First-principles data

Experiment gives unstrained F2 Ge1 (orthorhombic, P212121) a density of 3.64 g/cm³ (298 K). According to PBE+D3(BJ), F2 Ge1 (Pnma, No. 62) (+1.5% biaxial strain parallel to (001)) has a cell length a of 8.560 Å, a unit-cell parameter b of 5.418 Å, a c of 4.322 Å, a mass per unit volume of 3.665 g/cm^3, a mean nearest-neighbour distance of 1.898 Å and a minimum distance from Ge to its nearest neighbors of 1.850 Å.
According to PBE+D3(BJ), Al1 B5 N6 (P-62m, No. 189) (-3% strain applied along the [1-100] axis) has a cell length a of 4.437 Å, a c of 6.440 Å, a mass per unit volume of 2.447 g/cm^3, a mean nearest-neighbour distance of 1.464 Å, a minimum distance from B to its nearest neighbors of 1.389 Å and a longest B–neighbour distance in the first coordination sphere of 1.518 Å.
According to r²SCAN, Mg3 S4 Zn1 (C2/m, No. 12) (+1.2% biaxial strain parallel to (010)) has a cell length a of 12.24 Å, a unit-cell parameter b of 3.626 Å, a c of 6.403 Å, a mass per unit volume of 3.161 g/cm^3, a mean nearest-neighbour distance of 2.572 Å and a minimum distance from Zn to its nearest neighbors of 2.554 Å.
In the lab, As2 Pb1 S4 (Pnma) shows a = 7.89, b = 4.19, c = 19.62 Å (diffraction, on the paper's own axes). In the lab, unstrained As2 Pb1 S4 (sartorite, P21/c) shows a density of 5.1 g/cm³ (single crystal). According to GGA-PBE, As2 Pb1 S4 (Pnma, No. 62) (+1.5% biaxial strain parallel to (010)) has a cell length a of 9.609 Å, a unit-cell parameter b of 3.745 Å, a c of 18.81 Å, a mass per unit volume of 4.761 g/cm^3, a mean nearest-neighbour distance of 2.418 Å and a minimum distance from S to its nearest neighbors of 2.281 Å.
According to GGA-PBE, Hf1 N2 Zr1 (P-6m2, No. 187) (+2.4% strain applied along the [0001] axis) has a cell length a of 3.158 Å, a c of 5.602 Å, a mass per unit volume of 10.22 g/cm^3, a mean nearest-neighbour distance of 2.291 Å, a minimum distance from N to its nearest neighbors of 2.283 Å and a longest N–neighbour distance in the first coordination sphere of 2.315 Å.
When Nb2O5 (phase not stated) is measured, the density is 4.55 g/cm³. According to LDA, Nb2O5 (I4/mmm) has a cell length a of 5.198 Å, a c of 9.577 Å, a mass per unit volume of 3.412 g/cm^3 and a mean nearest-neighbour distance of 1.895 Å.
At the GGA-PBEsol level, a 2D sheet of Re1 Se1 Te1 shows a cell length a of 3.230 Å, a unit-cell parameter b of 6.104 Å, a mean nearest-neighbour distance of 2.562 Å and a distance between the outermost atomic planes of 3.656 Å.
At the GGA-PBEsol level, Ag4 As1 F1 (R-3m, No. 166) (P = 2.5 GPa) shows a cell length a of 4.712 Å, a c of 15.17 Å, a mass per unit volume of 8.969 g/cm^3, a mean nearest-neighbour distance of 2.443 Å, a minimum distance from As to its nearest neighbors of 2.591 Å and a longest As–neighbour distance in the first coordination sphere of 2.731 Å.
According to GGA-PBE, B1 Ga1 In2 N4 (Cm, No. 8) has a cell length a of 11.93 Å, a unit-cell parameter b of 3.315 Å, a c of 5.570 Å, a mass per unit volume of 6.151 g/cm^3, a mean nearest-neighbour distance of 1.811 Å and a conventional unit-cell parameter β of 116.1 deg.
As measured, unstrained Rb3Sb (Na3As type, P63/mmc) has a = 6.29, c = 11.17 Å. As measured, unstrained Rb3Sb (cubic) has a density of 3.64 g/cm³ (X-ray density). At the GGA-PBEsol level, Na3As-type Rb3Sb (-2.4% biaxial strain parallel to (0001)) shows a cell length a of 6.138 Å, a c of 11.22 Å, a mass per unit volume of 3.432 g/cm^3, a mean nearest-neighbour distance of 3.639 Å, a minimum distance from Sb to its nearest neighbors of 3.544 Å and a longest Sb–neighbour distance in the first coordination sphere of 4.009 Å.
At the GGA-PBE level, Co1 Mn1 Ni3 Pd3 (P-4m2, No. 115) (-1% biaxial strain parallel to (001)) shows a cell length a of 3.691 Å, a c of 7.613 Å, a mass per unit volume of 9.753 g/cm^3, a mean nearest-neighbour distance of 2.568 Å, a minimum distance from Pd to its nearest neighbors of 2.575 Å and a longest Pd–neighbour distance in the first coordination sphere of 2.763 Å.
According to GGA-PBE, Hf1 N2 W1 (P-6m2, No. 187) has a cell length a of 2.966 Å, a c of 5.753 Å, a mass per unit volume of 14.79 g/cm^3, a mean nearest-neighbour distance of 2.195 Å, a minimum distance from W to its nearest neighbors of 2.152 Å and a longest W–neighbour distance in the first coordination sphere of 2.152 Å.